formula, space group, system, expt., functional, remark, result
RuAsP, P2/m, "Sb substituting for As, 1 in 8", -, PBEsol+DMFT, -, largest long-lived d-shell local moment in the paramagnetic state 0.029 Bohr magnetons; largest instantaneous d-shell magnetic moment 1.419 Bohr magnetons
CaBe2P2, P-3m1, "(10-11) surface plane, slab thickness = 8.7 Å", -, MACE-MPA-0 (machine-learned potential), -, E_surf 0.6 J/m^2
MoPt2Se4STe, P1, -, -, CAM-B3LYP, doubtful, calculated VBM–CBM gap 2.6 eV
Ce2Pt5RhB2, I4/mmm, -, -, r²SCAN, doubtful: it includes the strain energy of another functional's geometry, formation energy from the elements -0.7 eV per atom
Sc2VAlO6, R3, "Ge substituting for Al, 1 in 4", -, r²SCAN, -, net spin magnetization integrated over the cell 9 Bohr magnetons; largest atomic spin magnetic moment 1.857 Bohr magnetons
LaY2Ag3, P4/mmm, -, -, BEEF-vdW, -, average DOS within approximately ±0.4 eV of the Fermi level 1.010 states/eV per atom
Sc6S5, C2/m, "(110) surface plane, slab thickness = 15.5 Å", -, HISS, -, electron work function 2.9 eV
FePt2, I4/mmm, -, -, PBEsol+SOC, -, total magnetic moment per atom 1.1 Bohr magnetons per atom
KBiSe2, R3m, "(11-20) surface plane, slab thickness = 4.2 Å", -, r²SCAN, -, E_vac − E_VBM 4.7 eV
Cr2Al, P-3m1, "(10-10) surface plane, slab thickness = 7.0 Å", -, HSE, -, calculated VBM–CBM gap 0.0 eV
Ba4AsBr5, Immm, "(100) surface, 7.3 Å film", -, MACE-MPA-0+D3(BJ) (machine-learned potential), -, E_surf 0.5 J/m^2
CaRhGeSi2, I4mm, "neutral point defect V_{Ge}, supercell size: 25 atoms, reference: pure elements", -, GGA-PBEsol, -, formation energy E_f 2.0 eV
TaFe4Al3, P4/mmm, "(110) surface, 4.1 Å film", -, GGA-PBEsol, -, total magnetic moment per atom 0.7 Bohr magnetons per atom
Ga4Al3As7, C2, "neutral point defect V_{As} (site 4 of 4), supercell size: 56 atoms, reference: pure elements", -, HSE, doubtful: it includes the strain energy of another functional's geometry, formation energy E_f 4.3 eV
Co3Ni3Cu, P63/m, -, -, GGA-PBEsol, -, total magnetic moment per atom 1.0 Bohr magnetons per atom
Nb5Si3, Fmmm, "Sr substituting for Nb (site 1 of 3), 1 in 20", -, r²SCAN, -, average DOS within approximately ±0.4 eV of the Fermi level 0.402 states/eV per atom
PdAgF4, C2/c, "point defect O_{F} (2-fold site), sublattice concentration 1/16", -, GGA-PBEsol, -, average DOS within approximately ±0.4 eV of the Fermi level 0.420 states/eV per atom
tin disulfide, R-3m, "free-standing 2D crystal, 2 monolayers", bulk SnS2 (P-3m1): smallest direct gap 2.88 eV (optical measurement), HSE12s, -, calculated lowest direct band-gap energy E_dir 2.687 eV
V5Se2S2, C2/m, "neutral point defect S_{Se}, supercell size: 27 atoms, reference: pure elements", -, r²SCAN, -, formation energy E_f -0.6 eV
Hg4SSeTe2, I-42m, "neutral point defect V_{Hg}, supercell size: 32 atoms, reference: pure elements", -, mBEEF, doubtful: it includes the strain energy of another functional's geometry, formation energy E_f 1.8 eV
Y3AgAl3Ge2, P-62m, -, -, r²SCAN, -, average DOS within approximately ±0.2 eV of the Fermi level 0.413 states/eV per atom
InAlPSb, P21/m, "(010) surface, 9.9 Å film", -, LDA, doubtful: it includes the strain energy of another functional's geometry, E_surf 0.5 J/m^2
PdGeSe3, C2/m, -, -, r²SCAN, -, calculated widest DOS gap near the Fermi level EF 0.983 eV; calculated energy gap between occupied and unoccupied states 0.983 eV
Sn5Te7, P-3m1, "point defect Bi_{Sn} (site 2 of 3), sublattice concentration 1/15", -, SCAN+rVV10, -, average DOS within approximately ±0.4 eV of the Fermi level 0.484 states/eV per atom